| compound | space group | system | expt. | theory | remark | result |
|---|---|---|---|---|---|---|
| ScAlP<sub>2</sub> | P3m1 | - | - | GGA-PBEsol | without LO-TO splitting | highest zone-center phonon 387 cm-1 |
| Sr<sub>2</sub>Ti<sub>2</sub>Sb<sub>2</sub>OF<sub>2</sub> | I4/mmm | (001)-plane biaxial strain: +0.5% | - | RPBE | - | density of states within about 0.2 eV of the Fermi level 0.417 states/eV per atom; energy relative to the unstrained cell 0.453 meV/atom; mean in-plane stress, positive in tension 0.703 GPa |
| wurtzite MgO | P63mc | at 4.5 GPa | MgO (Fm-3m) at ambient pressure: volume 9.34 Å³/atom (diffraction) | PET-OMAD-S (machine-learned potential) | - | volume 10.8 Å³/atom |
| NaHF<sub>2</sub> | R-3m | -3.6% uniaxial strain parallel to [0001] | unstrained NaHF2 (R-3m): volume 11.98 Å³/atom (diffraction) | MACE-MPA-0 (machine-learned potential) | - | volume 12.6 Å³/atom |
| Au<sub>2</sub>BiGaO<sub>4</sub> | P-3m1 | - | - | MACE-MPA-0 (machine-learned potential) | - | shear modulus (Hill average) 18.72 GPa; Young's modulus (Hill average) 52.76 GPa; elastic constant C11 99.06 GPa; elastic constant C12 77.12 GPa; elastic constant C13 85.36 GPa; elastic constant C33 255.1 GPa |
| AlGaNAs | Pm | - | - | PET-OMat-S (machine-learned potential) | - | shear modulus (Hill average) 43.62 GPa; Young's modulus (Hill average) 109.4 GPa; Poisson's ratio (Hill average) 0.254; longitudinal speed of sound in a polycrystal 5.401 km/s; transverse speed of sound in a polycrystal 3.103 km/s; elastic Debye temperature 398.9 K |
| Mg<sub>4</sub>TiSiO<sub>8</sub> | F-43m | - | - | GGA-PBEsol | - | formation energy -2.88 eV/atom |
| B<sub>4</sub>N<sub>3</sub>P | R-3m | [1-100]–[11-20] shear strain: +3% | - | LDA | - | calculated smallest direct gap 2.556 eV |
| FeNiSb<sub>6</sub> | C2/m | - | - | GGA-PBE | - | volume 24.0 Å³/atom |
| GaSbPAs | R3m | - | - | r²SCAN | - | volume 28.7 Å³/atom |
| WMoGeSi<sub>3</sub> | P4mm | (001)-plane biaxial strain: -1% | - | r²SCAN | - | strain normal to the (001) plane 0.379 % |
| TaTiN<sub>2</sub> | P-6 | (0001)-plane biaxial strain: +0.75% | - | GGA-PBEsol | - | calculated band gap 0.00 eV |